Calculated properties

Hf2Ni9Al [#123], substitutional gold on the nickel site (AuNi) (site 3 of 4), site fraction 1/36
functional: PBEsol
lattice parameter a: 3.673 Å
lattice parameter c: 10.74 Å
doped-site bond distance d_avg, averaged over the 12 nearest neighbours: 2.660 Å
relative change in volume per atom: 1.286 %

MnHg3Se4 [#215], substitutional gold on the manganese site (AuMn), site fraction 1/4
functional: r2SCAN
lattice parameter a: 6.106 Å
doped-site bond distance d_avg, averaged over the 4 nearest neighbours: 2.568 Å
relative change in volume per atom: -0.085 %

rock-salt scandium monosulfide [#225], substitutional tungsten on the scandium site (WSc), site fraction 1/16
functional: r2SCAN
lattice parameter a: 5.201 Å
doped-site bond distance d_avg, averaged over the 6 nearest neighbours: 2.614 Å
relative change in volume per atom: -0.510 %

Au2Ag3 [#12]
functional: r2SCAN
lattice parameter a: 9.119 Å
b-axis lattice constant: 4.132 Å
lattice parameter c: 6.446 Å

HgZn2SeTe2 [Pm], Cd substituting for Zn (site 4 of 4), 25% Cd
functional: HSE06
lattice parameter a: 7.627 Å
b-axis lattice constant: 4.389 Å
lattice parameter c: 10.73 Å
doped-site bond distance d_avg, averaged over the 4 nearest neighbours: 2.786 Å
relative change in volume per atom: 3.264 %

LiNbO3 (LN) [#6], substitutional phosphorus on the oxygen site (PO) (2-fold site), site fraction 1/18
functional: r2SCAN
lattice parameter a: 3.822 Å
b-axis lattice constant: 3.875 Å
lattice parameter c: 4.466 Å
average distance from the dopant site to its nearest neighbor: 2.363 Å
relative change in volume per atom: 5.618 %

Cu4Zn3 [#148], substitutional aluminum on the zinc site (AlZn), doped with 16.7% aluminum
functional: r2SCAN
lattice parameter a: 10.87 Å
lattice parameter c: 5.061 Å
doped-site bond distance d_avg, averaged over the 8 nearest neighbours: 2.532 Å
relative change in volume per atom: 0.434 %

Ti3Fe8Al [#156], substitutional manganese on the titanium site (MnTi) (next to 1 Al, 12 Fe and 3 Ti), site fraction 1/9
functional: r2SCAN
remark: doubtful
lattice parameter a: 4.808 Å
lattice parameter c: 7.818 Å
doped-site bond distance d_avg, averaged over the 16 nearest neighbours: 2.827 Å
relative change in volume per atom: -0.335 %

RuCu3Al6 [P3m1], Cd substituting for Al (site 1 of 6), 1 in 18
functional: r2SCAN
lattice parameter a: 4.127 Å
lattice parameter c: 10.19 Å
doped-site bond distance d_avg, averaged over the 11 nearest neighbours: 2.808 Å
relative change in volume per atom: 1.379 %

In7GaP6Sb2 [#8], substitutional aluminum on the indium site (AlIn) (site 4 of 5), site fraction 1/14
functional: r2SCAN
lattice parameter a: 8.478 Å
b-axis lattice constant: 8.467 Å
lattice parameter c: 11.92 Å
doped-site bond distance d_avg, averaged over the 4 nearest neighbours: 2.474 Å
relative change in volume per atom: -1.380 %

GeS2 (germanium(IV) sulfide) [#43], substitutional carbon on the sulfur site (CS) (site 1 of 3), site fraction 1/24
functional: HSE06
lattice parameter a: 10.87 Å
b-axis lattice constant: 22.81 Å
lattice parameter c: 8.425 Å
doped-site bond distance d_avg, averaged over the 2 nearest neighbours: 1.913 Å
relative change in volume per atom: 0.512 %

Pt2AgS4 [#141], substitutional tellurium on the sulfur site (TeS), site fraction 1/16
functional: r2SCAN
lattice parameter a: 7.313 Å
lattice parameter c: 10.32 Å
doped-site bond distance d_avg, averaged over the 4 nearest neighbours: 2.722 Å
relative change in volume per atom: 1.900 %

ZrWMo2S8 [P3m1], Bi substituting for Mo (site 2 of 2), 1 in 8
functional: r²SCAN+rVV10
lattice parameter a: 3.317 Å
lattice parameter c: 24.67 Å
doped-site bond distance d_avg, averaged over the 6 nearest neighbours: 2.626 Å
relative change in volume per atom: 2.668 %

Sc2Pd8Te [#123]
functional: r2SCAN
lattice parameter a: 4.027 Å
lattice parameter c: 11.34 Å

Ge2SSe3 [#8], substitutional arsenic on the selenium site (AsSe) (site 3 of 3), doped with 16.7% arsenic
functional: r²SCAN+D3(BJ)
lattice parameter a: 10.85 Å
b-axis lattice constant: 6.073 Å
lattice parameter c: 5.997 Å
doped-site bond distance d_avg, averaged over the 2 nearest neighbours: 2.431 Å
relative change in volume per atom: -1.345 %

t-lanthanum vanadate, substitutional copper on the vanadium site (Cu(V)), site fraction 1/6
functional: HSE06
lattice parameter a: 7.482 Å
lattice parameter c: 6.525 Å
doped-site bond distance d_avg, averaged over the 4 nearest neighbours: 1.776 Å
relative change in volume per atom: 0.671 %

rhombohedral BaBiO3 [R-3]
functional: HSE06
lattice parameter a: 6.176 Å
lattice parameter c: 14.93 Å
theoretical density: 7.964 g cm⁻³
mean nearest-neighbour (NN) spacing: 2.250 Å
avg. distance from Bi to its 6 NNs: 2.207 Å
experiment: a = 6.173, c = 15.015 Å (diffraction); BaBiO3 (orthorhombic): density = 7.88 g/cm³

Fe5Ni6Cu [Cmmm]
functional: PBEsol
lattice parameter a: 3.502 Å
b-axis lattice constant: 10.54 Å
lattice parameter c: 7.013 Å
theoretical density: 8.914 g cm⁻³
mean nearest-neighbour (NN) spacing: 2.469 Å
minimum distance between any two atoms: 2.463 Å

V3Al [Pm-3n]
functional: r2SCAN
lattice parameter a: 4.783 Å
experiment: a = 4.83 Å (X-ray powder diffraction)

Al5PSb4 [#82]
functional: r2SCAN
lattice parameter a: 9.530 Å
lattice parameter c: 6.032 Å

Cu2HgSiS2Se2 [#5]
functional: r2SCAN
lattice parameter a: 11.90 Å
b-axis lattice constant: 5.605 Å
lattice parameter c: 5.614 Å

BaZn2Al [R-3m]
functional: r2SCAN
lattice parameter a: 4.419 Å
lattice parameter c: 17.82 Å

MgRh2NiC [P4/mmm], Co substituting for Rh, 1 in 12
functional: r2SCAN
lattice parameter a: 4.021 Å
lattice parameter c: 3.767 Å
doped-site bond distance d_avg, averaged over the 2 nearest neighbours: 1.902 Å
relative change in volume per atom: -1.089 %

GdNiAl [#189]
functional: PBEsol
lattice parameter a: 6.927 Å
lattice parameter c: 3.856 Å
theoretical density: 7.554 g cm⁻³
mean nearest-neighbour (NN) spacing: 2.669 Å
minimum distance between any two atoms: 2.521 Å
experiment: a = 7.013, c = 3.914 Å (polycrystal, powder X-ray diffraction)